Calculated properties

Crystal & Symmetry & System & Method & Result & expt. \\
\hline
trigonal Ta2WCN2 & P3m1, no. 156 & - & SevenNet-0 (machine-learned potential) & second-order elastic constant C44 80.76 GPa; Poisson's ratio (Voigt–Reuss–Hill average) 0.309; longitudinal wave velocity of the polycrystalline aggregate 5.194 km/s; S-wave velocity of the polycrystalline material 2.729 km/s; Debye temperature derived from elastic moduli 408.9 K & - \\
sellaite (MgF2) & - & uniaxial [001] strain of -1% & GGA-PBE & theoretical lowest direct band-gap energy E_dir 7.090 eV & unstrained MgF2 (P42/mnm): band gap 12.4 eV (reflectance) \\